crystal	symmetry	system	method	remark	result	measured
ZrSn3S7Te	R3m	-	SevenNet-0 (machine-learned potential)	-	bulk modulus B 29 GPa	-
AgInO2	No. 156	-	LDA	without LO-TO splitting	highest-frequency Γ mode without LO–TO splitting 534 cm⁻¹	AgInO2 (3-layer polytype, R-3m): highest zone-centre phonon = 614 cm⁻¹ (powder, Raman)
AgCu3O2	No. 166	-	MACE-MPA-0+D3(BJ) (machine-learned potential)	without LO-TO splitting	highest-frequency Γ mode without LO–TO splitting 607 cm⁻¹	-
HgS	No. 186	P63mc starting geometry (form 2)	Stillinger-Weber (force field)	-	cell volume per atom 25 A^3/atom	HgS (F-43m): volume = 25.05 Å³/atom (diffraction)
SnMgO2	-	ultrathin sheet	PBE	-	average in-plane Young's modulus of the sheet 52.35 N/m	-
TiAlN2	No. 122	-	PBEsol	-	density of states within about 0.2 eV of the Fermi energy 0.583 states/eV per atom	-
Mg5ZnO6	No. 12	-0.75% (010) biaxial strain	PBE	-	cell volume per atom 10 A^3/atom	-
famatinite Cu3SbS4	-	+3% equibiaxial strain in (100), other strain components zero	r2SCAN	-	calculated band gap Eg 0.0 eV	unstrained Cu3SbS4 (famatinite, I-42m): band gap = 0.74 eV (298 K)
CdGa2O4	No. 160	strained +4.5% in shear between [1-100] and [0001]	PBEsol	-	strain energy per atom 0.443 meV atom⁻¹; shearing stress 0.540 GPa	-
Cu3Fe	No. 225	-	r2SCAN	-	cell volume per atom 12 A^3/atom	-
ordered Hf0.25Zr0.75O2	No. 25	+3% equibiaxial strain in (010), other strain components zero	PET-OMat-S (machine-learned potential)	-	strain energy per atom 20.66 meV atom⁻¹; ⟨σ∥⟩ (tension positive) 8.470 GPa	-
ZrSnN2Cl2	-	ultrathin sheet, biaxially strained in plane by -2%	HSE06@PBE	-	E_vac − E_CBM 5.0 eV	-
LaYAl2O6	No. 155	-2.4% (0001) biaxial strain	PBEsol	-	calculated band gap Eg 4.4 eV	-
cubic perovskite CaSnO3	No. 221	-	rSCAN	-	frequency of the lowest Γ-point optical mode (negative values denote imaginary frequencies) -134.7 cm⁻¹	-
Al2AsSb	R3m	+1.6% biaxial strain in the (10-10) plane	MACE-MPA-0+D3(BJ) (machine-learned potential)	-	strain energy per atom 4.676 meV atom⁻¹; ⟨σ∥⟩ (tension positive) 1.806 GPa	-
Bi2Te2Se	-	ultrathin sheet, biaxially strained in plane by +1%	LDA	-	reciprocal of the direction-averaged inverse hole effective mass 0.509 m_e	-
MgCdZnSe3	P3m1	-	SevenNet-l3i5 (machine-learned potential)	-	cell volume per atom 27 A^3/atom	-
ordered InTe0.5Se0.5	-	ultrathin sheet	r2SCAN	doubtful	ionization potential 5.7 eV	-
defect chalcopyrite ZnIn2Se4	-	-	PBEsol	-	cell volume per atom 26 A^3/atom	volume = 26.60 Å³/atom (diffraction)
SrAl2HfO6	P4/mmm	at 6 GPa	GW (G0W0 from PBEsol)	-	calculated Eg^dir 4.520 eV	-
24R-SiC	-	-	PBEsol	-	ΔEf -0.2 eV/atom	SiC (phase not stated): formation enthalpy = -15 kcal/mol (298 K)
BiSbO4	No. 65	-	TPSS	-	cell volume per atom 15 A^3/atom	BiSbO4 (C2/c): volume = 12.86 Å³/atom (293 K, diffraction)
Mg3HgSTe3	Pmm2	+1% uniaxial strain along [100], other dimensions held	PBEsol	-	reciprocal of the direction-averaged inverse hole effective mass 0.315 m_e; strain energy per atom 0.570 meV atom⁻¹; uniaxial stress (tension positive) 0.588 GPa	-
Th2Cu	No. 140	-	PBEsol	-	elastic stiffness c33 116.0 GPa; elastic stiffness c44 38.30 GPa; isotropic Poisson ratio (VRH) 0.320; longitudinal sound speed in the polycrystalline material 3.259 km/s; transverse acoustic velocity vT in polycrystalline form 1.676 km/s; Debye temperature from elastic wave velocities 192.8 K	-
AlB2-type CrB2	-	4 GPa	PBE	-	total magnetic moment per atom 0.4 μB/atom	-
beta-Sn3N4	No. 176	-	PBE	-	cell volume per atom 17 A^3/atom	-
B2 CoGa	-	-	PBEsol	-	volumetric mass density 9.328 g/cm^3; mean nearest-neighbor separation 2.459 Å; lattice parameter along the a axis 2.840 Å; average nearest-neighbor distance at the 8-coordinate Ga site 2.459 Å	a = 2.88 Å (CsCl type)
LiLaTi2O6	No. 121	3 GPa	RPBE	doubtful	electron band mass 0.75 m_e	-
Hf2ZrS2Se4	-	ultrathin sheet, +2.25% in-plane uniaxial strain perpendicular to the shortest lattice vector, other dimensions fixed	PBEsol	-	reciprocal of the direction-averaged inverse hole effective mass 0.189 m_e; strain energy per atom 4.315 meV atom⁻¹; uniaxial stress (tension positive) 1.543 N/m	-
K3ClBr2	P-6m2	-	HSE06@PBE	-	calculated Eg^dir 5.606 eV	-
InGa2As3	No. 44	0.5 GPa	PBEsol	-	lattice parameter along the a axis 4.087 Å; length of lattice vector b 12.26 Å; unit-cell parameter c 5.791 Å; volumetric mass density 5.481 g/cm^3; mean nearest-neighbor separation 2.470 Å; shortest Ga–neighbor distance in the first coordination shell 2.443 Å	-
cubic CdZrO3	-	in the unit cell of CaZrO3	PBEsol	-	density of states within about 0.2 eV of the Fermi energy 0.238 states/eV per atom	-